First-principles data

crystal & symmetry & system & theory & remark & result & lab value \\
\hline
tetragonal Ti2Mn2CSi2 & I4/mmm, #139 & - & DFT-PBEsol & - & volume 12.4 Å³ per atom & - \\
perovskite-type Rh3ScB & - & - & DFT (r2SCAN) & - & lattice constant a 4.092 Å; density 8.836 g/cm³; mean distance to the nearest neighbour 2.215 Å & a = 4.08 Å (powder) \\
Pb5S2SeTe2 & I4mm & - & hybrid DFT (HSE06) & - & reflectance at 589 nm 47.73 %; refractive index at 589 nm 5.024; extinction coefficient at 589 nm 1.468; refractive index at 193 nm 1.105; extinction coefficient at 193 nm 1.677 & - \\
Ti3VSiC2 & Cmcm & - & PET-MAD-S 1.6 (machine-learned potential) & without LO-TO splitting & highest zone-center phonon 642 cm⁻¹ & - \\
rhombohedral Sn2Mn3Se2 & R-3m, #166 & AFM, alternating (0001) planes & DFT-PBEsol & - & density 7.857 g/cm³; mean distance to the nearest neighbour 2.449 Å & - \\
hexagonal PbHf3C2 & P6_3/mmc, #194 & - & DFT (r2SCAN) & - & density 13.25 g/cm³; mean distance to the nearest neighbour 2.406 Å; lattice constant a 3.341 Å; lattice constant c 19.88 Å; mean distance from the Pb site to its 12 nearest neighbours 3.238 Å & a = 3.336, c = 19.766 Å (polycrystal, Rietveld refinement) \\
tetragonal FeNi & P4_2/mmc, #131 & initial space group P42/mmc & DFT (LDA) & - & magnetic moment 1.57 μB per atom & FeNi (alloy, Fm-3m): saturation moment per atom 1.64 μB (magnetic induction) \\
trigonal CoRh5 & P-3m1, #164 & - & PBEsol+DMFT & - & largest lasting moment of a d shell in the paramagnet 0.958 μB; largest instantaneous moment of a d shell 1.747 μB; mass enhancement of the quasiparticles 1.621 & - \\
orthorhombic Pd2ZrMg & Cmmm, #65 & biaxial ε∥ = +4.5%, (100) plane & hybrid DFT (HSE06) & - & calculated band gap 0.00 eV & - \\
TaAg2 & Immm & - & hybrid DFT (HSE06) & - & volume 17.2 Å³ per atom & - \\
CO2 & Pbcn & at 2 GPa & DFT (LDA) & - & electron effective mass 0.75 electron masses & - \\
orthorhombic PdPtSi & Pnma, #62 & - & vdW-DF3-opt1 & doubtful: it includes the strain energy of another functional's geometry & formation energy -0.71 eV per atom & - \\
HgMgSe2 & Pmmn & - & hybrid DFT (HSE06) & - & density of states within about 0.2 eV of the Fermi level 0.052 states/eV per atom & - \\
orthorhombic MgCr2VB4 & Pmmm, #47 & - & DFT (r2SCAN) & - & density 4.968 g/cm³; mean distance to the nearest neighbour 1.988 Å; lattice constant a 2.940 Å; lattice constant b 2.971 Å; lattice constant c 8.512 Å; mean distance from the Mg site to its 2 nearest neighbours 2.409 Å & - \\
tetragonal Ba4SbTe2F & I4/mmm, #139 & - & DFT (r2SCAN) & - & shear modulus (Hill average) 16.72 GPa; Young's modulus (Hill average) 41.51 GPa; elastic constant C11 71.56 GPa; elastic constant C12 8.22 GPa; elastic constant C13 8.23 GPa & - \\
Zr3ZnP & Cmcm & - & PET-MAD-S 1.6 (machine-learned potential) & doubtful: it relaxed to a cell whose proportions differ from the given one's by over 8% & lowest optical phonon at the zone centre (negative if imaginary) 75.67 cm⁻¹ & - \\
trigonal NiKO6I & P312, #149 & - & SCAN & - & onset of strong absorption (10 per μm) 2.119 eV; reflectance at 589 nm 27.09 %; refractive index at 589 nm 3.105; extinction coefficient at 589 nm 0.428; refractive index at 193 nm 1.333; extinction coefficient at 193 nm 0.571 & - \\
hexagonal CoFeSi & P6_3/mmc, #194 & - & WC & - & density of states within about 0.2 eV of the Fermi level 0.997 states/eV per atom; spin polarisation near the Fermi level -48.22 %; largest spin moment on one atom 2.077 μB & - \\
Pb2Hg4SSe5 & P3m1 & - & r2SCAN+rVV10 & - & formation energy -0.27 eV per atom & - \\
orthorhombic Ni5Co4Fe3 & Pmm2, #25 & - & DFT (LDA) & - & magnetic moment 1.38 μB per atom & - \\
orthorhombic Al2La2ZnMg & Immm, #71 & - & optB86b-vdW & - & density of states within about 0.2 eV of the Fermi level 0.996 states/eV per atom & - \\
MgCu4Sn-type Ni4YMg & - & under uniaxial strain of -2% in the [110] direction & PET-OMat-S (machine-learned potential) & - & energy relative to the unstrained cell 3.030 meV/atom; uniaxial stress, positive in tension -3.449 GPa & - \\
TiSnS2Se2 & P-3m1 & - & rev-vdW-DF2+SOC & - & density of states within about 0.2 eV of the Fermi level 0.152 states/eV per atom & - \\
monoclinic Ni3TaSi2 & C2/m, #12 & - & DFT-PBEsol & - & density of states within about 0.4 eV of the Fermi level 0.583 states/eV per atom & - \\
Au2CdPbS3Te & Cm & - & DFT (LDA) & doubtful: it includes the strain energy of another functional's geometry & formation energy -0.14 eV per atom & - \\
orthorhombic Cu2CdSnS4 (copper cadmium tin sulfide) & Fmm2, #42 & - & GW (G0W0@r2SCAN) & - & calculated band gap 0.36 eV & Cu2CdSnS4 (I-42m): band gap 1.41 eV \\
cubic NbZr3N & Pm-3m, #221 & - & revTPSS & - & density of states within about 0.2 eV of the Fermi level 0.590 states/eV per atom & - \\
trigonal NiCo2TiSi5 & P3m1, #156 & under uniaxial strain of -0.8% in the [11-20] direction & DFT-PBEsol & - & density of states within about 0.2 eV of the Fermi level 0.439 states/eV per atom; energy relative to the unstrained cell 0.492 meV/atom; uniaxial stress, positive in tension -1.526 GPa & - \\
triclinic Ag2BeSiTe3S & P1, #1 & - & DFT (r2SCAN) & - & volume 25.6 Å³ per atom & - \\
monoclinic ScNa2SbS4 & P2/m, #10 & - & rMS-RPBEl & doubtful & electron effective mass 0.44 electron masses & - \\
cubic PbPtDy & F-43m, #216 & - & hybrid DFT (HSE06) & not the ground state & magnetic moment 1.84 μB per atom & - \\
C10H10Fe & P21/c & - & r2SCAN+D3(BJ) & without LO-TO splitting & highest zone-center phonon 3247 cm⁻¹ & highest zone-centre phonon 3105 cm⁻¹ (powder, 295 K, FTIR in KBr pellet) \\